- GdB$_{2}$ (gadolinium diboride) in C2/m, monoclinic: r²SCAN V/N 13.0 Å^3/atom
- Ni$_{2}$MnGa in I4/mmm, tetragonal: GGA-PBE ρ 8.26 g/cm³, decomposition energy (negative if stable) 0 meV atom⁻¹, cohesive energy E$_{c}$ 4.29 eV/atom, density of states at the Fermi level 0.44 per eV per atom; vs measured: Ni2MnGa (L21, Fm-3m): density = 8.13 g/cm³ (powder, X-ray density from cell 5.825 A, X-ray diffraction)
- NaSrGa$_{2}$Sn$_{2}$ in P6$_{3}$/mmc, hexagonal, non-spin-polarized: r²SCAN ρ 5.07 g/cm³, cohesive energy E$_{c}$ 2.92 eV/atom, density of states at the Fermi level 0.23 per eV per atom
- BaSrCrF$_{6}$ in Pmmm, orthorhombic: HSE computed smallest direct gap 4.04 eV, ρ 3.43 g/cm³
- Ta2W2GeC3 in P63/mmc, no spin: r²SCAN computed energy band gap 0.00 eV
- orthorhombic AlPb2Cl7 in Pmn21: HSE computed smallest direct gap 4.90 eV
- GeIrS in P2$_{1}$/c, monoclinic: GGA-PBE total magnetic moment per atom 0.00 μB per atom
- CoPt$_{2}$Cu in I4/mmm, tetragonal: r²SCAN ρ 15.77 g/cm³, cohesive energy E$_{c}$ 5.14 eV/atom
- ordered Hf$_{0.5}$Zr$_{0.5}$OS in P2$_{1}$, monoclinic: r2SCAN+rVV10 total magnetic moment per atom 0.00 μB per atom
- CsRbPd in F$\bar{4}$3m, cubic: r²SCAN V/N 46.8 Å^3/atom
- MoN$_{2}$ (molybdenum dinitride) in P$\bar{6}$m2, hexagonal: HSE computed smallest direct gap 1.76 eV
- tetragonal rubidium cadmium trichloride: HSE computed smallest direct gap 3.53 eV
- CsCuO$_{2}$ in C2/c, monoclinic, non-spin-polarized: r2SCAN+U V/N 22.0 Å^3/atom; vs measured: CsCuO2 (Cmcm): volume = 21.59 Å³/atom (diffraction)
- VMoC2 in P63/mmc: r²SCAN ρ 7.39 g/cm³, decomposition energy (negative if stable) 93 meV atom⁻¹, cohesive energy E$_{c}$ 6.67 eV/atom, density of states at the Fermi level 0.42 per eV per atom
- LuOs$_{2}$B$_{2}$ in Fddd, orthorhombic: r²SCAN computed energy band gap 0.00 eV
- Li2CrVO4 in P4122: r²SCAN formation energy -2.48 eV/atom
- K$_{3}$Ti$_{2}$F$_{9}$ in P321, trigonal: r2SCAN+U maximum on-site magnetic moment 0.68 μB, μ$_{0M}$ 0.00 T, energetic preference for ferromagnetism over the lowest-lying alternative ordering -5 meV per magnetic atom
- tetragonal In3Rh4Dy in P4/mmm: r²SCAN formation energy -0.70 eV/atom
- brannerite-type zinc metavanadate in C2/m, monoclinic: r²SCAN ρ 4.36 g/cm³, decomposition energy (negative if stable) 1 meV atom⁻¹, cohesive energy E$_{c}$ 5.43 eV/atom; vs measured: ZnV2O6 (C2): density = 4.38 g/cm³ (single crystal, X-ray density)
- alpha-BiI in C2/m: r2SCAN+rVV10 ρ 6.93 g/cm³, decomposition energy (negative if stable) 13 meV atom⁻¹, cohesive energy E$_{c}$ 2.33 eV/atom
- Na$_{2}$LiBe$_{3}$As$_{3}$ in P$\bar{6}$m2, hexagonal: r2SCAN+rVV10 total magnetic moment per atom 0.00 μB per atom
- Ba$_{2}$SrWO$_{6}$ in I4/m, tetragonal: r²SCAN total magnetic moment per atom 0.00 μB per atom
- hexagonal Al3Pd2U in P6/mmm: GGA-PBE V/N 17.7 Å^3/atom
- Rb2C2O5 in P21: r²SCAN total magnetic moment per atom 0.00 μB per atom